According to DFT-HSE06, hemimorphite (Zn<sub>4</sub>Si<sub>2</sub>O<sub>7</sub>(OH)<sub>2</sub>·H<sub>2</sub>O) has a computed band gap of 5.22 eV.
According to DFT-r2SCAN, Ti<sub>4</sub>GeSb<sub>2</sub> (space group I4/mcm) has a computed band gap of 0.00 eV.
According to DFT-r2SCAN, V<sub>4</sub>Al<sub>5</sub> (space group Fmmm) has a computed band gap of 0.00 eV.
Experimentally, CaTe (Fm-3m) has an optical gap of 4.1 eV. At the evGW0 level, rock-salt calcium monotelluride (space group Fm-3m) shows a computed band gap of 3.26 eV.